Computed values

Calculations on the (11-20) surface of B2NP [R3m, No. 160] (8.7 Å film) with LAK yield an E_vac − E_VBM of 5.07 eV.

Calculations on the (001) surface of tantalum niobium silicide (Ta2NbSi6) [C222, No. 21] (13.2 Å film) with r2SCAN yield a density of electronic states g(E) within roughly 0.2 eV on either side of the Fermi level of 0.627 states/eV per atom.

With r2SCAN, we obtain for TaMoSSe3 [P3m1, No. 156] a density of electronic states g(E) within roughly 0.4 eV on either side of the Fermi level of 0.336 states/eV per atom.

Calculations on barium zinc arsenide (BaZn2As2) [Pnma, No. 62] with revPBE+D3(BJ) (remark: doubtful: it includes the strain energy of another functional's geometry) yield a formation energy of -0.63 eV per atom.

Calculations on magnesium cadmium lead oxide (Mg3CdPb2O8) [R-3m, No. 166] with LDA yield a formation energy of -2.01 eV per atom.

Calculations on the (11-20) surface of In2Al3P2As3 [R3m, No. 160] (6.1 Å film) with LDA yield an E_vac − E_VBM of 5.47 eV.

Calculations on Ta2Nb3CN4 [I4/mmm, No. 139] with PBEsol yield an isotropic shear modulus μ (Hill approximation) of 154.4 GPa, an E_Hill of 400.8 GPa, a C11 of 548.2 GPa, a C12 of 349.4 GPa, a C13 of 140.7 GPa and a C33 of 632.1 GPa.

Calculations on the (0001) surface of beta-Si3N4 [P63/m] (4.4 Å film) with HSE06@PBE yield a calculated minimum direct energy gap of 2.751 eV. In experiments on bulk Si3N4 (Fd-3m), the band gap is 4.85 eV (powder, soft X-ray emission and absorption).

Calculations on a (0001)-oriented film of Sb (about 7 Å thick) with PBEsol (remark: doubtful) yield a density of electronic states g(E) within roughly 0.2 eV on either side of the Fermi level of 0.104 states/eV per atom.

Calculations on the (010) surface of titanium nickel sulfide (TiNiS2) [Imm2, No. 44] (16.9 Å film) with r2SCAN yield a density of electronic states g(E) within roughly 0.2 eV on either side of the Fermi level of 0.451 states/eV per atom.

Calculations on a (11-20)-oriented film of scandium aluminum nitride (ScAlN2) (about 8 Å thick ({110} on the underlying cubic axes), with B for the outermost Al) with PBEsol yield an E_vac − E_VBM of 3.73 eV.

With PBEsol, we obtain for the (100) surface of indium aluminum arsenide (In2Al3As5) [I-4m2, No. 119] (4.1 Å film) an E_vac − E_VBM of 5.31 eV.

Calculations on a P_N center (site 2 of 4) in hafnium zirconium nitride (HfZrN2) [P-6m2, No. 187] (12.5% P) with rSCAN yield a density of electronic states g(E) within roughly 0.4 eV on either side of the Fermi level of 0.250 states/eV per atom.

With PBE+D3(BJ), we obtain for a 2D sheet of lithium bismuth bromide (LiBiBr4) [C2/m, No. 12] (1 layer) a calculated energy gap of 2.54 eV.

With PBE, we obtain for Ga5P2Bi3 [Imm2, No. 44] a density of electronic states g(E) within roughly 0.4 eV on either side of the Fermi level of 0.102 states/eV per atom.

Calculations on a Zr_Hf center (site 1 of 2) in hafnium titanium iridium silicide (Hf2TiIrSi4) [Pm, No. 6] (12.5% Zr) with PBEsol yield a density of electronic states g(E) within roughly 0.4 eV on either side of the Fermi level of 0.468 states/eV per atom.

Calculations on a neutral Mg vacancy in MgCdSSe [P3m1] (36-atom cell, from the pure elements) with r2SCAN yield a formation energy E_f of 5.85 eV.

Calculations on a sheet of BiSb5Se3Te6 [Cm] (1 layer) with PBE+D3(BJ) yield a mean nearest-neighbour (NN) spacing of 2.976 Å, an out-of-plane distance between the outermost atoms of 7.163 Å, a length of lattice vector a of 4.173 Å and a lattice constant b of 21.70 Å.

Calculations on Si substituting for C in TaWC [P3m1] (1 in 9) with SCAN yield a density of electronic states g(E) within roughly 0.4 eV on either side of the Fermi level of 0.341 states/eV per atom.

With PBEsol, we obtain for the (010) surface of ruthenium arsenide (RuAs4) [P21/c, No. 14] (5.1 Å film) (remark: doubtful: it includes the strain energy of another functional's geometry) a surface energy per unit area of 0.86 J m-2.

Calculations on cubic SrSnO3 [Pm-3m, No. 221] with PBE yield a volume of 13.9 Å³ per atom. Experimentally, SrSnO3 (Pnma) has a volume of 13.07 Å³/atom (diffraction).

Calculations on indium gallium aluminum antimonide (In3Ga3Al4Sb10) [Pm, No. 6] with PBEsol (remark: doubtful: the gap is so narrow that the bands may be inverted) yield a conduction-band effective mass of 0.02 m0.

With AM05, we obtain for the (111) surface of CoPd3 intermetallic [Pm-3m, No. 221] (8.9 Å film) a work function Φ of 5.00 eV.

With rev-vdW-DF2, we obtain for an In_Sn center in α-SnS (12.5% In) a length of lattice vector a of 11.43 Å, a lattice constant b of 4.007 Å, a lattice constant c of 4.248 Å, an average nearest-neighbor distance at the 3-coordinate dopant site of 2.717 Å and a volume change per atom of -1.317 %.

With PBE+D3(BJ), we obtain for a 2D sheet of bulk Janus 3R-MoSSe (4 layers) (remark: doubtful) a work function Φ of 5.75 eV.

Calculations on Mg6Zn2Te7Se [Imm2] with PBEsol (remark: doubtful: the cell and its end members may not have kept one structure) yield a ΔE_mix vs. Cmmm Mg3ZnTe4 and Cmmm Mg3ZnSe4 of 0.561 meV per atom.

Calculations on InSb [P4/mmm] with r2SCAN (remark: doubtful: the cell and its end members may not have kept one structure) yield a ΔH_mix from the I4/mmm end members In and Sb of -57.31 meV per atom.

Calculations on a (110)-oriented film of Fe3Ni2 intermetallic (about 8 Å thick ({321} on the underlying cubic axes), with Ru for the outermost Fe) with PBEsol yield a mean nearest-neighbour (NN) spacing of 2.365 Å, an out-of-plane distance between the outermost atoms of 6.900 Å and a nearest-neighbour distance from a substitution site to the rest of the slab of 2.396 Å.

With PET-OMat-S (machine-learned potential), we obtain for the (110) surface of scandium vanadium silicide (ScVSi4) [F222, No. 22] (6.2 Å film) a surface energy per unit area of 1.69 J m-2.

Calculations on the (11-20) surface of Si2CGe [P3m1, No. 156] (3.5 Å film) with PBE yield an E_vac − E_VBM of 4.48 eV.

Calculations on a P_Se center in Mg4SeTe3 [P-4m2, No. 115] (1 in 4) with r2SCAN yield a net magnetic moment of the simulation cell (spin only) of 1.002 μB and a max. atomic spin moment ms of 0.313 μB.

With WC, we obtain for a (110)-oriented film of FePt intermetallic (about 8 Å thick, with Ni for the outermost Fe) a magnetic moment per atom of 1.12 μB/atom.